DFT results

Calculations on diopside (MgCaSi2O6) with HSE06 hybrid DFT yield an elastic stiffness constant C33 of 274 GPa, an elastic stiffness constant C44 of 80.0 GPa and an elastic stiffness constant C66 of 69.4 GPa. With HSE06 hybrid DFT, we obtain for CsCl-type TmCd in Pm-3m an elastic stiffness constant C33 of 85.9 GPa, an elastic stiffness constant C44 of 53.3 GPa and an elastic stiffness constant C66 of 53.3 GPa. With BLYP, we obtain for fluorite CeO2 an elastic stiffness constant C33 of 312 GPa, an elastic stiffness constant C44 of 44.0 GPa and an elastic stiffness constant C66 of 44.0 GPa. Experimentally, it has a C44 of 60 GPa (Brillouin scattering). With r2SCANh, we obtain for NbN in Fm-3m an elastic stiffness constant C33 of 715 GPa, an elastic stiffness constant C44 of 80.2 GPa and an elastic stiffness constant C66 of 80.2 GPa. As measured, NbN (Fm-3m) has a C44 of 117 GPa (295 K, neutron scattering). With r2SCAN+D4, we obtain for K in Im-3m an elastic stiffness constant C33 of 4.1 GPa, an elastic stiffness constant C44 of 2.6 GPa and an elastic stiffness constant C66 of 2.6 GPa. In experiments on K (Im-3m), the C44 is 1.88 GPa (single crystal). With B3LYP, we obtain for portlandite (CaO2H2) an elastic stiffness constant C33 of 20.6 GPa, an elastic stiffness constant C44 of 6.7 GPa and an elastic stiffness constant C66 of 34.9 GPa. Experimentally, it has a C33 of 33.6 GPa (portlandite, single crystal, Brillouin spectroscopy), a C44 of 12 GPa (single crystal, Brillouin scattering) and a C66 of 31.55 GPa (portlandite). Calculations on LaB6 in Pm-3m with r2SCAN+D3 yield an elastic stiffness constant C33 of 503 GPa, an elastic stiffness constant C44 of 101 GPa and an elastic stiffness constant C66 of 101 GPa. In the lab, it shows a C44 of 90.1 GPa (single crystal, 300 K, sound velocity). With B3LYP, we obtain for skutterudite Fe4CeP12 an elastic stiffness constant C33 of 317 GPa, an elastic stiffness constant C44 of 125 GPa and an elastic stiffness constant C66 of 125 GPa. With vdW-DF-cx, we obtain for D03 GaFe3 an elastic stiffness constant C33 of 221 GPa, an elastic stiffness constant C44 of 149 GPa and an elastic stiffness constant C66 of 149 GPa. With rVV10, we obtain for B2 FeTi an elastic stiffness constant C33 of 385 GPa, an elastic stiffness constant C44 of 79.6 GPa and an elastic stiffness constant C66 of 79.6 GPa. Measurements on it find a C44 of 74.9 GPa (B2 (CsCl type), ultrasonic resonance and velocity). With r2SCAN0, we obtain for Ru4LaP12 in Im-3, no. 204 an elastic stiffness constant C33 of 341 GPa, an elastic stiffness constant C44 of 125 GPa and an elastic stiffness constant C66 of 125 GPa. Calculations on 1T-TiSe2 in P-3m1, no. 164 with HSE06+D3 yield an elastic stiffness constant C33 of 57.9 GPa, an elastic stiffness constant C44 of 26.5 GPa and an elastic stiffness constant C66 of 51.4 GPa. Experiment gives TiSe2 (P-3m1) a C33 of 39 GPa (trigonal, single crystal, inelastic neutron scattering), a C44 of 14.3 GPa and a C66 of 39 GPa (trigonal, single crystal, inelastic neutron scattering). With optB88-vdW, we obtain for CeRu2Si2 in I4/mmm an elastic stiffness constant C33 of 213 GPa, an elastic stiffness constant C44 of 69.4 GPa and an elastic stiffness constant C66 of 111 GPa. When CeRu2Si2 (I4/mmm) is measured, the C33 is 121.5 GPa (tetragonal ThCr2Si2-type, 300 K, elastic constants reported in earlier work). With r2SCAN0, we obtain for PbFeO4B in Pnma, no. 62 an elastic stiffness constant C33 of 122 GPa, an elastic stiffness constant C44 of 76.9 GPa and an elastic stiffness constant C66 of 55.3 GPa. With r2SCAN+D4, we obtain for V6O13 in C2/m, no. 12 an elastic stiffness constant C33 of 280 GPa, an elastic stiffness constant C44 of 64.1 GPa and an elastic stiffness constant C66 of 55.2 GPa. Calculations on CrLiGe2O6 in P21/c, no. 14 with vdW-DF3-opt2 yield an elastic stiffness constant C33 of 166 GPa, an elastic stiffness constant C44 of 56.6 GPa and an elastic stiffness constant C66 of 64.1 GPa. With PBE+D3, we obtain for NaCl-type SrO an elastic stiffness constant C33 of 178 GPa, an elastic stiffness constant C44 of 53.8 GPa and an elastic stiffness constant C66 of 53.8 GPa. As measured, it has a C44 of 59.5 GPa (single crystal, 200 K). With AM05, we obtain for hcp Sc in P63/mmc an elastic stiffness constant C33 of 106 GPa, an elastic stiffness constant C44 of 31.7 GPa and an elastic stiffness constant C66 of 33.7 GPa. When it is measured, the C33 is 106.2 GPa (single crystal, 300 K), the C44 is 27.7 GPa (hcp, single crystal, 298 K) and the C66 is 29.8 GPa (hcp, 300 K). With vdW-DF-cx, we obtain for rhombohedral Sb2Te3 an elastic stiffness constant C33 of 48.5 GPa, an elastic stiffness constant C44 of 34.1 GPa and an elastic stiffness constant C66 of 30.1 GPa. Calculations on Ti3GeC2 MAX phase with LAK yield an elastic stiffness constant C33 of 350 GPa, an elastic stiffness constant C44 of 141 GPa and an elastic stiffness constant C66 of 138 GPa. With DFT-LDA, we obtain for TaKO3 in Pm-3m, no. 221 an elastic stiffness constant C33 of 490 GPa, an elastic stiffness constant C44 of 101 GPa and an elastic stiffness constant C66 of 101 GPa. Measurements on TaKO3 (Pm-3m) find a C44 of 109 GPa (cubic, single crystal, 298 K). With DFT (PBE), we obtain for gamma-Ni2SiO4 an elastic stiffness constant C33 of 320 GPa, an elastic stiffness constant C44 of 84.3 GPa and an elastic stiffness constant C66 of 84.3 GPa. Measurements on it find a C44 of 106 GPa (spinel, single crystal, 298 K). Calculations on pyrite FeS2 in Pa-3, no. 205 with rVV10 yield an elastic stiffness constant C33 of 362 GPa, an elastic stiffness constant C44 of 102 GPa and an elastic stiffness constant C66 of 102 GPa. Experimentally, it has a C44 of 109.4 GPa (cubic, single crystal). Calculations on Al in Fm-3m with r2SCAN+D3 yield an elastic stiffness constant C33 of 153 GPa, an elastic stiffness constant C44 of 52.4 GPa and an elastic stiffness constant C66 of 52.4 GPa. In the lab, it shows a C44 of 28 GPa (single crystal, 300 K).